AlBNP in P-6m2 by PBE+D3(BJ) -> volume per atom 14 Å³/atom
MnP-type NiSi in Pnma, -0.5% uniaxial strain along [010] by SevenNet-0 (machine-learned potential) -> volume per atom 12 Å³/atom; vs experiment: unstrained NiSi (Pnma): volume = 12.09 Å³/atom (diffraction)
LuRbAsI in R3m, at 4 GPa by DFT (PBEsol) -> volume per atom 30 Å³/atom
Sn₃C₂Ge in P3m1, at 4 GPa by PET-OMAD-S (machine-learned potential) -> volume per atom 19 Å³/atom
Co₂RuSi₆ in P-3m1 by DFT (r2SCAN) -> volume per atom 13 Å³/atom
SnGeO4 in Cmmm, +3% uniaxial strain along [001] by PET-MAD-S 1.6 (machine-learned potential) -> volume per atom 11 Å³/atom
ZrSnO₃ in R3m, ε_biax = +1% in the (0001) plane by DFT (PBEsol) -> volume per atom 15 Å³/atom
Ag₃LiCl₄ in C2/m by DFT (PBE) -> volume per atom 21 Å³/atom
Al₈Fe₄Th in I4/mmm, -0.75% [110] uniaxial strain by DFT (PBEsol) -> volume per atom 14 Å³/atom
CsAuSe in Cmcm, +2.25% biaxial strain in the (001) plane by DFT (PBE) -> volume per atom 42 Å³/atom; vs experiment: unstrained CsAuSe (Cmcm): volume = 35.34 Å³/atom (diffraction)
Zr₂PbBaO₆ in P4/mmm, -1.5% [110] uniaxial strain by DFT (LDA) -> volume per atom 14 Å³/atom
InN in P-6m2 by DFT (LDA) -> volume per atom 13 Å³/atom; vs experiment: InN (P63mc): volume = 15.39 Å³/atom (diffraction)
SnHfPb₂O₆ in P4/mmm, at 20 GPa by DFT (PBEsol) -> volume per atom 12 Å³/atom
SnSi5 in P-3m1 by PET-OMAD-S (machine-learned potential) -> volume per atom 22 Å³/atom
Hg₂CdTe₃ in C2, +1.5% [100] uniaxial strain by PET-OMAD-S (machine-learned potential) -> volume per atom 30 Å³/atom
ZnCdO₂ in P3m1, ε_biax = -1% in the (0001) plane by DFT (PBEsol) -> volume per atom 14 Å³/atom